| Crystal | Symmetry | Case | measured | Theory | Remark | Result |
|---|---|---|---|---|---|---|
| MgP | I4/mmm | - | - | HSE06 | - | calculated min. direct gap 1.063 eV |
| CdCa3O4 | Pmmm | -1.5% biaxial strain in the (001) plane | - | HSE06 | - | calculated min. direct gap 4.301 eV |
| NiAs-type BaO | P63/mmc | -2.4% uniaxial strain along [1-100] | unstrained BaO (NaCl type, Fm-3m): smallest direct gap = 3.98 eV (single crystal, 2 K, direct gap at X point) | B3LYP | - | calculated min. direct gap 4.259 eV; strain energy per atom 2.987 meV/atom; applied uniaxial stress (σ > 0 for tension) -1.850 GPa |
| Ga3P2Sb | Cm | - | Ga3P2Sb (alloy, F-43m): band gap = 1.65 eV (film) | HSE06 | - | calculated min. direct gap 0.649 eV |
| Sr6ZrO8 | Fm-3m | +1.5% uniaxial strain along [111] | - | CAM-B3LYP | - | calculated min. direct gap 8.293 eV |
| CdTa2O6 | Imm2 | - | - | PBEsol | - | calculated min. direct gap 2.753 eV |
| Sc5YO9 | P31m | - | - | r2SCAN0 | - | calculated min. direct gap 6.356 eV |
| ordered AlP0.75As0.25 | R3m | -1% biaxial strain in the (0001) plane | - | HSE06 | - | calculated min. direct gap 2.995 eV |
| Al3N2P | I-4m2 | - | - | HISS | - | calculated min. direct gap 2.014 eV; isotropic shear modulus μ (Hill approximation) 88.67 GPa; Hill Young's modulus EH 225.1 GPa; elastic stiffness constant C11 315.3 GPa; elastic stiffness constant C12 60.21 GPa; elastic stiffness constant C13 132.8 GPa |
| SnTl2ZnAs4 | I-42m | - | - | r2SCAN50 | doubtful: the run may have ended in a false, metastable or unconverged electronic or spin state | calculated min. direct gap 0.548 eV |
| NiAs-type MgSe | - | +2% biaxial strain in the (0001) plane | unstrained MgSe (zinc blende, F-43m): band gap = 4.05 eV (300 K) | r2SCAN | - | calculated min. direct gap 2.939 eV |
| AcF2I | P-3m1 | - | - | HISS | - | calculated min. direct gap 5.821 eV |
| HfLi2Sr2Se5 | C2/m | - | - | HSE06 | - | calculated min. direct gap 1.875 eV |
| GaBrI2 | Cm | on the lattice of AlBrI2 | - | RS-DDH | - | calculated min. direct gap 3.682 eV |
| Al2B3As3Sb2 | Imm2 | - | - | HISS | doubtful | calculated min. direct gap 0.406 eV |
| AlAgSe2 | P-4m2 | - | AlAgSe2 (I-42d): band gap = 2.55 eV | r2SCAN | - | calculated min. direct gap 1.313 eV |
| α-N | Pa-3 | at 2 GPa | N2 (Pa-3): optical gap = 8.5 eV (film, 6 K, VUV absorption) | r2SCAN+D4 | - | calculated min. direct gap 7.609 eV |
| ScIn3AlN5 | R3m | +3% uniaxial strain along [1-100] | - | DD-RSH-CAM | - | calculated min. direct gap 1.524 eV |
| PtRuTiHfSb2 | Cc | - | - | BEEF-vdW | - | calculated min. direct gap 0.923 eV |
| Pb3Se2Te | P-3m1 | - | - | HSE06 | - | calculated min. direct gap 0.807 eV |
| orthorhombic BaSi2 | - | +1.5% uniaxial strain along [001] | BaSi2 (Pnma): smallest direct gap = 1.39 eV (film, 500 nm, 295 K, direct absorption edge from photocurrent spectrum) | AM05 | - | calculated min. direct gap 0.951 eV |
| PdBa2O4 | Cmmm | - | - | HSE12s | - | calculated min. direct gap 2.187 eV |
| ordered In0.25Al0.75N | Amm2 | - | - | M11 | - | calculated min. direct gap 8.794 eV |
| AlIn2N3 | P-3m1 | -0.8% biaxial strain in the (0001) plane | - | r2SCAN0 | - | calculated min. direct gap 3.420 eV |
| Li2GeSSe2 | Imm2 | - | - | r2SCAN | - | calculated min. direct gap 0.683 eV |
| SnNiLuLi | F-43m | - | - | HISS+SOC | - | calculated min. direct gap 1.055 eV |
| Li2KSeCl | I4mm | - | - | RS-DDH | - | calculated min. direct gap 4.944 eV |
| AuGaO2 | R-3m | at 15 GPa | - | r2SCAN-L | - | calculated min. direct gap 2.052 eV |
| wurtzite CdSe | P63mc | +0.75% uniaxial strain along [11-20] | unstrained CdSe (hexagonal, P63mc): band gap = 1.8 eV | PBEsol | - | calculated min. direct gap 0.521 eV |
| ordered CdS0.2Se0.2Te0.6 | R3m | -0.8% uniaxial strain along [0001] | - | r2SCAN+rVV10 | - | calculated min. direct gap 0.564 eV |
| pirquitasite (SnZnAg2S4) | I-4 | - | - | LDA | - | calculated min. direct gap 0.352 eV |
| SiGe9 | I-4m2 | -0.8% uniaxial strain along [110] | - | HSE06 | - | calculated min. direct gap 0.975 eV; strain energy per atom 0.480 meV/atom; applied uniaxial stress (σ > 0 for tension) -0.853 GPa |